At the PBE level, rock-salt PbTe [No. 225] shows a V/N of 35.4 Å³ per atom. Experimentally, it has a volume of 33.90 Å³/atom (diffraction).
According to rSCAN, α-GeTe [R3m] (+0.75% biaxial strain in the (0001) plane) has a V/N of 28.1 Å³ per atom. Measurements on unstrained GeTe (Fm-3m) find a volume of 27.27 Å³/atom (diffraction).